First-principles data

Within r2SCAN+D3(BJ)-ATM, 3R-ScCuO₂ (uniaxial [11̄00] strain of -2.4%, laterally clamped) is found to have a lowest q = 0 optical phonon frequency ν_opt (minus sign if imaginary) of 136.2 1/cm, an ε∞ (isotropic average) of 5.598 and a polarization-averaged long-wavelength refractive index of 2.366.
rhombohedral ordered Mg₀.₅Cd₀.₅O (R3m, No. 160) was studied in LAK, where its formation energy per atom equals -2.1 eV per atom.
monoclinic MgSnO₃ (P2₁/m, No. 11) was studied in r2SCAN, where its average volume per atom equals 13 Å3/atom.
Within HSEsol, orthorhombic Sr₂ZnSi (Amm2, No. 38) is found to have an average volume per atom of 29 Å3/atom.
monoclinic AgCuGa₂Te₃S (Cm, No. 8) (+1.5% biaxial strain parallel to (001)) was studied in r2SCAN, where its lattice parameter a equals 8.578 Å, its lattice constant b equals 8.398 Å, its unit-cell parameter c equals 7.277 Å, its density equals 5.632 g/cm³, its mean nearest-neighbour distance equals 2.445 Å and its shortest Cu–neighbor distance in the first coordination shell equals 2.276 Å.
Within PBEsol, monoclinic K₂CdGeS₄ (C2, No. 5) is found to have an average volume per atom of 26 Å3/atom.
Within WC, trigonal Ga₅AlP₄As₂ (P3m1, No. 156) (-1% axial strain in the [112̄0] direction) is found to have a calculated Eg^dir of 0.820 eV.
Ti3W5 (Cmmm) was studied in PET-OMat-S (machine-learned potential) (remark: without LO-TO splitting), where its highest optical phonon frequency at Γ equals 266 1/cm.
Experiment gives LuIr (Pm-3m) a volume of 18.46 Å³/atom (diffraction). hexagonal LuIr (P6₃/mmc, No. 194) was studied in MACE-MPA-0 (machine-learned potential) (remark: doubtful: it relaxed to a cell whose proportions differ from the given one's by over 8%), where its average volume per atom equals 22 Å3/atom.
Ga2Ge2O7 (C2/m) was studied in HSE06+BSE, where its n(589 nm) with excitonic effects equals 1.946.
orthorhombic Pb₂HfOS₃ (Immm, No. 71) was studied in PBEsol, where its average volume per atom equals 22 Å3/atom.
rhombohedral Cs₄HgP₂ (R3̄m, No. 166) was studied in GAM, where its formation energy per atom equals -0.1 eV per atom.
cubic TiMnIrSn (F4̄3m, No. 216) was studied in PBEsol, where its shear modulus (VRH average) equals 102.2 GPa, its VRH Young's modulus equals 265.7 GPa, its elastic modulus C11 equals 345.7 GPa, its elastic modulus C12 equals 157.9 GPa and its elastic modulus C44 equals 108.2 GPa.
Within PBEsol+SOC, RuNiZn2 (P4/mmm) (on the lattice of FeNiZn2) is found to have a D(E) averaged from about 0.2 eV below to about 0.2 eV above EF of 0.840 states/eV per atom.
tetragonal AgCuZnSiSe₄ (I4̄, No. 82) was studied in r2SCAN+D3(BJ)-ATM, where its average volume per atom equals 22 Å3/atom.
cubic BaSrTiNbO₆ (F4̄3m, No. 216) was studied in r2SCAN, where its density equals 5.934 g/cm³, its mean nearest-neighbour distance equals 2.167 Å, its lattice parameter a equals 8.025 Å and its mean Ti-site bond distance (CN = 6) equals 1.997 Å.
tetragonal TiCu₂Co₂ (I4/mmm, No. 139) was studied in PBEsol (remark: doubtful: the cell is unstable against strain in DFT), where its elastic modulus C11 equals 166.0 GPa, its elastic modulus C12 equals 216.4 GPa, its elastic modulus C13 equals 149.3 GPa, its elastic modulus C33 equals 244.5 GPa and its elastic modulus C44 equals 104.6 GPa.
tetragonal Sr₄AsBiO (I4mm, No. 107) was studied in PBEsol+D3, where its average volume per atom equals 29 Å3/atom.
monoclinic TaPt₅ (C2/m, No. 12) (+3% biaxial strain parallel to (001)) was studied in vdW-DF3-opt2, where its D(E) averaged from about 0.2 eV below to about 0.2 eV above EF equals 0.678 states/eV per atom, its strain-induced change in total energy equals 27.71 meV/atom and its average of the two in-plane principal stresses (tension taken as positive) equals 9.268 GPa.
Within r2SCAN, MgLu2GeO6 (R-3) is found to have an orientationally averaged effective hole mass (harmonic average) of 2.040 m_0.
rhombohedral BaPdZn₂ (R3m, No. 160) was studied in PET-OMAD-S (machine-learned potential), where its formation energy per atom equals -0.4 eV per atom.
Within PBEsol, tetragonal Cs₂AsF₅ (I4mm, No. 107) (remark: doubtful) is found to have an orientationally averaged effective hole mass (harmonic average) of 7.534 m_0.
rhombohedral Hg₇S₄Se₃ (R3m, No. 160) was studied in r2SCAN, where its lowest q = 0 optical phonon frequency ν_opt (minus sign if imaginary) equals 13.73 1/cm.
monoclinic ordered SrSb₂.₅As₀.₅ (Cm, No. 8) was studied in SevenNet-l3i5 (machine-learned potential), where its polycrystalline shear wave velocity equals 1.376 km/s and its θD^el equals 143.2 K.
rhombohedral AlZrCN (R3m, No. 160) was studied in MACE-MPA-0 (machine-learned potential), where its average volume per atom equals 11 Å3/atom.
trigonal InGaAlAs₃ (P3m1, No. 156) (+3% axial strain in the [0001] direction) was studied in PBEsol+D3(BJ), where its average volume per atom equals 24 Å3/atom.
trigonal LaHfBiO₆ (P312, No. 149) was studied in r2SCAN, where its formation energy per atom equals -2.6 eV per atom.
Within PBEsol, BiTeF (P63mc) (-1% biaxial strain in the (0001) plane) is found to have a lowest q = 0 optical phonon frequency ν_opt (minus sign if imaginary) of 11.77 1/cm, an ε∞ (isotropic average) of 9.441 and a polarization-averaged long-wavelength refractive index of 3.073.
orthorhombic CGe₂Si₅ (Pmm2, No. 25) was studied in PBEsol, where its D(E) averaged from about 0.2 eV below to about 0.2 eV above EF equals 0.080 states/eV per atom.
Within r2SCAN+SOC, Hf2GaC (R3m) (remark: doubtful: it includes the strain energy of another functional's geometry) is found to have a formation energy per atom of -0.8 eV per atom.
Within r2SCAN, monoclinic K₂NaSc₃Se₆ (Cm, No. 8) (remark: doubtful) is found to have a CBM effective mass of 0.85 m_0.
orthorhombic LaY₃Co₄ (Imm2, No. 44) was studied in r2SCAN, where its average volume per atom equals 21 Å3/atom.